* CsCl (F-43m): DFT-PBE net moment 0.00 μB per atom
* K2IrO3 (Immm): r2SCAN+rVV10 density 5.29 g/cm³, energy above competing phases 16 meV/atom, cohesive energy 4.32 eV/atom, states at Fermi level 0.18 per eV per atom
* GaCuO₃ (#12): r2SCAN+rVV10 density 5.89 g/cm³, energy above competing phases 79 meV/atom, cohesive energy 4.47 eV/atom
* VAsO4 (Cmmm): r2SCAN+U largest atomic moment 1.44 μB, magnetisation 0.00 T, lead of parallel spins over the best other order -118 meV per magnetic atom
* InAgF₄ (#15): DFT-r2SCAN density 5.73 g/cm³, energy above competing phases 45 meV/atom, cohesive energy 3.69 eV/atom
* Ga₂Ce (#191): DFT-PBE calculated band gap 0.00 eV [expt.: band gap = 0 eV (AlB2 type, a metal, no gap)]
* Ni₆Co₂MgCa₃ (#6): DFT-PBE volume 15.1 Å³ per atom
* EuNaBO₃ (#15): DFT-r2SCAN density 5.33 g/cm³, energy above competing phases 5 meV/atom, cohesive energy 5.70 eV/atom
* Ni₃PbS₂ (#166): DFT-r2SCAN net moment 0.00 μB per atom
* manganese hexafluorotitanate (#148): DFT-PBE net moment 0.00 μB per atom
* CuNiSb₂ (#164): DFT-r2SCAN volume 18.3 Å³ per atom [expt.: volume = 18.26 Å³/atom (diffraction)]
* Ta₃C₂N (#156): DFT-r2SCAN volume 11.0 Å³ per atom
* manganese tribromide (#146): DFT-HSE06 calculated least direct gap 0.81 eV
* VKBr₃ (#176): DFT-r2SCAN density 3.69 g/cm³, cohesive energy 3.48 eV/atom
* LaCN₂Cl (#11): r2SCAN+rVV10 density 4.50 g/cm³, cohesive energy 6.10 eV/atom
* CsPbBiF6 (P3m1): PBE0 calculated least direct gap 6.28 eV, density 6.26 g/cm³
* MnCdS₂ (#160): r2SCAN+rVV10 volume 23.1 Å³ per atom
* Cu3I2Cl (C2/m): HSE06+D3 net moment 0.00 μB per atom
* NaCuSe (P4/nmm): DFT-HSE06 calculated least direct gap 1.24 eV
* sodium hydrosulfide (#160), gap: G0W0: the Bethe-Salpeter equation (on r2SCAN's bands) binding energy of the lowest singlet exciton by the Bethe-Salpeter equation 0.583 eV, height of the first bright exciton above the lowest singlet 0.000 meV, separation of the lowest singlet from the first that isn't dark 0.000 meV, total oscillator strength of the first bright exciton 3.79 per nm³, best-polarised oscillator strength of the first bright exciton 5.7 per nm³
* Bi₃GdCa₃ (#198): DFT-r2SCAN largest atomic moment 7.10 μB, magnetisation 0.00 T, lead of parallel spins over the best other order -3 meV per magnetic atom
* NaBa2Pt3 (R-3m): rev-vdW-DF2 calculated band gap 0.00 eV
* double perovskite MgSr₂TeO₆ (#87): DFT-HSE06 calculated band gap 4.58 eV
* ordered Hf₀.₅Ti₀.₅O₂ (#119): DFT-HSE06 calculated least direct gap 4.07 eV